Task: estimate the PBEsol ΔSCF on r2SCAN geometries result for the F–vacancy complex (F$_{O}$–V$_{Si}$) in alpha-quartz silica [P3$_{2}$21] (charge -3, atom: Si with 1 F at 1.58 Å and 3 O at 1.61 to 1.63 Å, 1.6 Å from the defect) (remark: such values missed their lab check; an unsure alignment; the frozen core may make Si's shifts 10 to 20% too large).
Answer: Si 2p XPS chemical shift relative to the defect-free host -1.43 eV

Task: estimate the r2SCAN result for an N dangling bond (backed by two Si) near the interface of Si$_{3}$N$_{4}$ on the polar faces of Al$_{0.25}$Ga$_{0.75}$N (1.8 Å into the amorphous Si3N4 from interface 2, the N face, (000-1), of Al0.25Ga0.75N against Si3N4, total charge 0, reaction: among the atoms of N• + H2, a step that breaks N-H and N-H and forms N-Si, N-H and Si-H) (remark: one path at one site in one model; a more direct path may be much lower; not checked against measurements).
Answer: saddle-point energy relative to the neutral dangling bond and H$_{2}$ at infinite separation 0.11 eV

Task: estimate the PBEsol result for rutile-phase TiO$_{2}$ containing 2 La in place of Ti and 1 vacant O site per 8 formula units (lowest arrangement found, stress-free, space group P1, the ideal rutile cell's axes a ≤ b) (remark: the same calculation in PBEsol on the r2SCAN+rVV10 structure missed its lab check; the rutile cell is probably only metastable; the rutile cell is partly reconstructed).
Answer: ε$_{∞}$ along a 4.95, bb component of the electronic dielectric tensor 5.03 and clamped-ion dielectric constant in the c direction 5.47

Q: What does PBEsol ΔSCF on r2SCAN+rVV10 geometries give for a C atom (in C12H33HfN4; bonded to 3 H and C; 1.1 Å above the adsorbate-free surface's top heavy atom) of reacted Hf(NEtMe)4 (turned into C12H33HfN4 (with H from the slab, on O)) on amorphous Al$_{2}$O$_{3}$ with a surface OH density of 7.2 nm⁻² (coverage 0.45 per nm²) (remark: not checked against measurements; one small patch, and a learned potential made the glass; the surface is metastable, as it has a lower form; other products may be lower)?
A: The BE(C 1s) − BE(C 1s of C bonded to 3 H and one C in Hf(NEtMe)4 gas) is 0.25 eV.

Task: estimate the PBEsol result for Zn on Nb's site next to a vacancy of Nb in Nb [Im-3m] (in the lowest form on its migration path) (remark: this method missed its lab check).
Answer: algebraically smallest eigenvalue of P$_{ij}$, the elastic dipole tensor (positive if the crystal expands) -14.5 eV, P$_{2}$, elastic dipole tensor eigenvalue with P$_{1}$ ≤ P$_{2}$ ≤ P$_{3}$ (positive for expansion) -14.5 eV and maximum eigenvalue of the elastic dipole tensor P$_{ij}$ (positive = expansive) -11.3 eV

Task: estimate the r2SCAN+rVV10 result for dicarbonyl(cyclopentadienyl)cobalt adsorbed on a full inhibitor layer of acetylacetone (enol) (bound by Hacac → C5H7O2* + ½ H2; 2.5 per nm²), less one molecule per cell, on pristine Ru(0001) (1.57 nm² cell) (remark: not checked against measurements).
Answer: E$_{ads}$ of the molecule (negative = bound) -0.84 eV

Q: What does RPBE on rescaled r2SCAN geometries give for tetragonal dititanium nitride [P4$_{2}$/mnm]?
A: The ΔH$_{f}$ is -1.2 eV per atom.
As measured, Ti2N (P42/mnm) has a formation enthalpy of -397.4 kJ/mol (handbook value quoted as experimental).

Q: What does HSE06 give for O vacancy with 2 added H atoms near the amorphous Al$_{2}$O$_{3}$/amorphous InGaZn$_{4}$O$_{7}$ interface (0.2 Å into the amorphous Al2O3 from interface 1) (remark: one site in one model; a nearby site is lower; a lower state of another sort isn't counted; a lower structure may be missing; the passivant doesn't stay bonded at the defect; not checked against measurements)?
A: The BE (positive if bound) vs. 2 separate interstitial H 6.9 Å into a-InGaZn$_{4}$O$_{7}$, E$_{F}$ set at the a-InGaZn$_{4}$O$_{7}$ VBM is -2.26 eV and the dissociation energy into 2 separate interstitial H atoms 6.9 Å into amorphous InGaZn$_{4}$O$_{7}$ (positive if bound), Fermi level at midgap in amorphous InGaZn$_{4}$O$_{7}$ is -2.26 eV.

Task: estimate the PBEsol ΔSCF on r2SCAN+rVV10 geometries result for a C atom (bonded to 3 H and C; one of 2 alike) of intact adsorbed Hf(MeCp)2Me(OMe) on hydroxylated (-111) face of monoclinic-phase HfO$_{2}$ bearing 2.3 terminal and 2.3 bridging OH groups per square nanometer (coverage 0.76 per nm²) (remark: not checked against measurements).
Answer: core-level C 1s binding-energy shift (relative to C bonded to 3 H and C in gaseous Hf(MeCp)2Me(OMe)) -0.72 eV

Q: What does rev-vdW-DF2 give for an adlayer of tmeda on Ni/Si-terminated NiSi(010) (axes b < a < c) (1.16 nm² cell, tmeda: tetramethylethylenediamine) (remark: not checked against measurements; a wider cell binds a lone adsorbate more strongly)?
A: The E$_{ads}$ per adsorbate at 0.9 nm⁻² (average, negative = bound) is -1.53 eV.

Task: estimate the ωB97X-D3(BJ) result for the pre-reactive complex for the silylation reaction CuI + SiH$_{4}$ → Cu(SiH$_{3}$) + HI in the gas phase (singlet).
Answer: Cu–I distance (bond broken in the reaction) 2.38 Å, Mayer bond order of the Cu–I bond broken in the reaction 1.07, H–Si distance (bond broken in the reaction) 1.56 Å, Mayer bond order of the H–Si bond broken in the reaction 0.59, Cu–Si separation for the bond created by the reaction 2.48 Å and Mayer bond order of the Cu–Si bond formed in the reaction 0.41

Task: estimate the PBEsol ΔSCF on r2SCAN+rVV10 geometries result for a Sn atom (in C6H18N3Sn; bonded to 3 N, and to Si of the surface) of the adsorbed product of the step Si-H* + Sn(NMe2)4 → Si-Sn(NMe2)3* + HNMe2 on Si(100)-(2×1) with the dangling bond of every dimer atom saturated by one H (coverage 0.85 per nm²) (remark: its lab check passed, but had no case like this; its calibration, in a metal, may not carry over; the product may have lower forms).
Answer: E$_{B}$(Sn 3d5/2) (adsorbate-free surface E$_{vac}$ = 0, calibrated to one experimental line) 490.03 eV

Q: What does rev-vdW-DF2 give for SiCl2CH3 adsorbed on Si-terminated TiSi(210) (axes b < c < a)?
A: The smallest bond length between Si of the adsorbate and Ti of the surface is 2.50 Å, the smallest bond length between Cl of the adsorbate and Ti of the surface is 2.52 Å, the intra-adsorbate C–H bond length is 1.10 Å, the intra-adsorbate C–Si bond length is 1.89 Å and the longest silicon-chlorine bond length in the adsorbate is 2.29 Å.

Q: What does r2SCAN give for wurtzite GaN with Mg on 4.17% of the cation sites and Ta on 2.08% of the cation sites (stress-free, one quasi-random Ga45Mg2TaN48 cell) (remark: the same calculation in HSE06 missed its lab check)?
A: The calculated E$_{g}$ (counting any defect levels) is 2.3 eV.

Task: estimate the PBEsol on rescaled r2SCAN geometries result for H at a vacancy trap site in hexagonal titanium [P6$_{3}$/mmc] (H next to 5 Ti, including the vacancy's formation, H taken from H2 gas) (remark: not checked against measurements).
Answer: solution energy E$_{sol}$ excluding zero-point energy 1.37 eV and ZPE-corrected solution energy (ZPE from r2SCAN) 1.43 eV

Task: estimate the optB88-vdW//rev-vdW-DF2 result for the reaction MoCpN* → MoN* + (Cp)* on Mo(111) (remark: this method puts whole depositions too far uphill).
Answer: reaction energy at infinite separation of the adsorbed species 0.39 eV

Task: estimate the r2SCAN on r2SCAN+rVV10 geometries result for intact adsorbed Ta(NMe2)5 on bare CoSi2(111), ending in a Si-Co-Si trilayer (coverage 0.91 per nm²) (remark: at best metastable, as a reacted form is lower).
Answer: Φ_(surface+adsorbate) 3.20 eV

Task: estimate the transition-state theory with Eckart tunneling on PW6B95-D3(BJ)//ωB97X-D3(BJ) result for the gas-phase ligand exchange Si(OCH3)4 + Si2H6 → SiH(OCH3)3 + CH3OSiH2SiH3 (remark: not checked against measurements).
Answer: log₁₀ of the second-order rate constant (cm³ molecule⁻¹ s⁻¹) in the infinite-pressure limit at 100 °C -29.8, log₁₀ of the second-order rate constant (cm³ molecule⁻¹ s⁻¹) in the infinite-pressure limit at 200 °C -26.7, log₁₀ of the second-order rate constant (cm³ molecule⁻¹ s⁻¹) in the infinite-pressure limit at 300 °C -24.7 and log₁₀ of the second-order rate constant (cm³ molecule⁻¹ s⁻¹) in the infinite-pressure limit at 400 °C -23.2

Task: estimate the DD-PBE0 result for H interstitial in amorphous In-Ga-Zn-O (In:Ga:Zn = 1:2:1) (171-atom sample no. 1, Fermi level at the conduction band minimum, against ½H2) (remark: a learned potential made the glass; not checked against measurements; includes a lasting rearrangement of the glass).
Answer: formation energy of a hydroxyl with two nearby trapped electrons at the most stable site in charge state -1 -0.14 eV

Task: estimate the transition-state theory with Eckart tunneling on r2SCAN-D4//ωB97X-D3(BJ) result for the gas-phase abstraction ZnCl2 + SiH3 → ZnCl + SiH3Cl.
Answer: log₁₀ of the second-order rate constant (cm³ molecule⁻¹ s⁻¹) in the infinite-pressure limit at 100 °C -12.4, log₁₀ of the second-order rate constant (cm³ molecule⁻¹ s⁻¹) in the infinite-pressure limit at 200 °C -12.4, log₁₀ of the second-order rate constant (cm³ molecule⁻¹ s⁻¹) in the infinite-pressure limit at 300 °C -12.3 and log₁₀ of the second-order rate constant (cm³ molecule⁻¹ s⁻¹) in the infinite-pressure limit at 400 °C -12.2

Q: What does r2SCAN+rVV10 give for hexafluoroacetylacetone (enol) adsorbed on bare β-Ga2O3(010) (coverage 0.73 per nm², intact) (remark: the surface is metastable, as it has a lower form; at best metastable, as a reacted form is lower in r2SCAN+rVV10; a bond of the surface opens)?
A: The shortest O_ads–Ga_surf bond distance is 1.85 Å, the shortest C_ads–O_surf bond distance is 1.38 Å, the largest change in d(C–O) from the free to the adsorbed molecule is 0.192 Å, the largest change in C-C bond length on adsorption is 0.084 Å and the largest change in d(C–F) from the free to the adsorbed molecule is 0.068 Å.

Task: estimate the RPBE + defect scattering theory result for Hf substituting for Mo (Hf$_{Mo}$) in tetragonal molybdenum disilicide [I4/mmm] (remark: not checked against measurements; only the initial slope, as a whole at.% may add far less; may not be converged with the cell's size).
Answer: average residual resistivity per at.% over crystal directions, dilute limit 93.4 μΩ cm per at.%

Q: What does r2SCAN with half a core hole give for an O atom (neighbours In at 2.10 Å (which has 5 O), In at 2.19 Å (5 O), In at 2.20 Å (6 O), In at 2.22 Å (6 O)) in In-Ga-Zn oxide (amorphous, 3:1:2 metal atomic ratio) (defect-free, quenched sample 1, 1 eV broadening, energy scale calibrated to ZnO's measured peak) (remark: such values missed their lab check; a learned potential made the glass)?
A: The oxygen K-edge XAS onset (0.25 Mb cross-section threshold) is 531.41 eV, the spectral centroid E$_{c}$ of the oxygen K-edge absorption in the range 528 to 548 eV is 538.55 eV, the position of the 1st of 2 absorption peaks at the O K edge is 533.5 eV and the energy of the 2nd of 2 maxima in the oxygen K-edge X-ray absorption spectrum is 538.9 eV.

Task: estimate the r2SCAN+rVV10 result for a free-standing (110) film of 4 cation layers cut from rutile (P42/mnm) TiO2 (2×1 cell, with 2 HF taken up on each face per 38 Å² cell) (remark: not checked against measurements).
Answer: cation layer 1–2 spacing (surface layer = 1, avg. of both sides) 3.258 Å and cation layer 2–3 spacing (surface layer = 1, avg. of both sides) 3.268 Å

Q: What does CCSD(T)//PBE0-D3(BJ) give for the gas-phase reaction [GaH2(OMe)]2 → 2 GaH2(OMe) (remark: not checked against measurements)?
A: The ΔH$_{diss}$ at 298 K is 193.6 kJ/mol.

Q: What does r2SCAN+rVV10 give for the reaction Si2H6(g) → SiH3* + SiH3* (dissociative adsorption; SiH3 goes to the Si atom and SiH3 to the Ge atom) at the two atoms of one dimer (bare Si and bare Ge) on H-passivated Si$_{0.5}$Ge$_{0.5}$(001)-2×1, except at the reaction site, pseudomorphic to Si with −2.0% in-plane strain (2.36 nm² cell) (remark: this method missed its lab check on barriers; one random arrangement of the alloy)?
A: The activation barrier from the adsorbed state is 0.70 eV, the energy of the transition state above the separated reactants is 0.15 eV, the energy barrier of the reverse step is 2.52 eV and the E$_{a}$,overall (largest energy increase from any state to a later one) is 0.70 eV.

Q: What does B2GP-PLYP-D3(BJ)//ωB97X-D3(BJ) give for the gas-phase dissociative ionization e⁻ + Pt(CO)2(NCMe) → Pt(CO)(NCMe) + CO⁺ + 2 e⁻ (NCMe: acetonitrile) (remark: not checked against measurements)?
A: The 0 K thermochemical limit for the reaction is 14.72 eV.

Task: estimate the r2SCAN + T-matrix result for H substituting for Sb (H$_{Sb}$) in cubic gallium antimonide (charge -2, H relaxed off the site, like an interstitial beside a vacancy) (remark: not checked against measurements; the defect's scattering is probably a little low; a weak resonance can come from the cell's size; rough, as an atom is too loosely held to be harmonic).
Answer: phonon frequency at the scattering resonance 1.0 THz

Task: estimate the HSE06 result for Ge_Sn point defect in suspended monolayer 1T-SnS$_{2}$ (remark: such sites, shapes and spins missed their lab check).
Answer: total spin moment, charge state +2 0.0 Bohr magnetons, nearest-neighbor Ge–S distance in charge state +2 2.21 Å, Bader (QTAIM) charge of the Ge atom, q = +2 1.46 e, total spin moment, charge state +1 1 Bohr magnetons, nearest-neighbor Ge–S distance in charge state +1 2.26 Å and Bader (QTAIM) charge of the Ge atom, q = +1 1.47 e

Q: What does B2GP-PLYP-D3(BJ)//ωB97X-D3(BJ) give for the gas-phase dissociative electron attachment e⁻ + Ni(allyl)2 → Ni(allyl)⁻ + allyl (remark: not checked against measurements)?
A: The 0 K thermochemical limit for the reaction is 3.23 eV.

Q: What does ωB97X-D3(BJ) give for the transition state of the gas-phase ligand metathesis of TiBr$_{4}$ with SiH$_{2}$I$_{2}$ yielding TiBr$_{3}$I and SiH$_{2}$BrI (singlet path)?
A: The length of the forming Si–Br bond is 2.44 Å and the Mayer bond order of the forming Si-Br bond is 0.72.

Task: estimate the PBE0-D3(BJ)/SMD//B3LYP-D4 result for the aqueous cleavage of the Si-Si bond of SiH2(SiH3)-SiH3 (a cluster model of silicon) by water (helped by ethylenediamine) (3 further explicit waters, etchant at 1 mol/L, associative path) (remark: this method missed its lab check).
Answer: relative Gibbs energy of TS4 (hydrogen transfer, 25 °C, separated reactants taken as zero) 60.8 kJ/mol and G$_{rel}$ of the product complex (25 °C, reference: infinitely separated reactants) -27.3 kJ/mol